| Crystal | Space group | Case | Theory | Remark | Result | lab value |
|---|---|---|---|---|---|---|
| 3R-NbS2 | R3m, no. 160 | - | GFN1-xTB (tight binding) | doubtful: it relaxed to a cell whose proportions differ from the given one's by over 8%; without LO-TO splitting | highest-frequency Γ mode without LO–TO splitting 344 cm-1 | highest zone-centre phonon = 450 cm⁻¹ (3-layer polytype, Raman spectroscopy) |
| Co3TlAl2 | P4/mmm | - | DFT (r2SCAN) | - | frequency of the lowest Γ-point optical mode (negative values denote imaginary frequencies) 79.50 cm-1 | - |
| Mg3La | Fm-3m, no. 225 | - | DFT-PBEsol | - | volume 25.6 Å3/atom | volume = 26.16 Å³/atom (diffraction) |
| AlVO4 | F-43m, no. 216 | - | hybrid DFT (HSE06) | - | m_e* 3.02 m0 | - |
| SrGa2O4 | Pnma | - | DFT-PBEsol | - | B_0 168 GPa | - |
| Cd2SnSiAs4 | I-42m, no. 121 | - | hybrid DFT (HSE06) | - | volume 26.1 Å3/atom | - |
| Sr2Ni3 | P-3m1 | - | RPA@r2SCAN | - | E_f -0.02 eV/atom | - |
| ScInAl2N4 | R-3m | at 10 GPa | DFT (r2SCAN) | without LO-TO splitting | highest-frequency Γ mode without LO–TO splitting 777 cm-1 | - |
| metacinnabar (HgS) | - | +1.2% shear strain between [110] and [001] | revPBE0 | - | theoretical smallest direct gap 1.129 eV | HgS (F-43m): optical gap = 0.54 eV (film, absorption edge from transmission and reflection) |
| NbVRu2 | P4/mmm, no. 123 | - | MACE-MPA-0 (machine-learned potential) | - | B_0 222 GPa | - |
| Mg5STe4 | I-4m2, no. 119 | - | DFT (r2SCAN) | - | E_f -1.15 eV/atom | - |
| Ag2PbCl4 | C2/m | - | PET-MAD-S 1.6 (machine-learned potential) | - | volume 27.7 Å3/atom | - |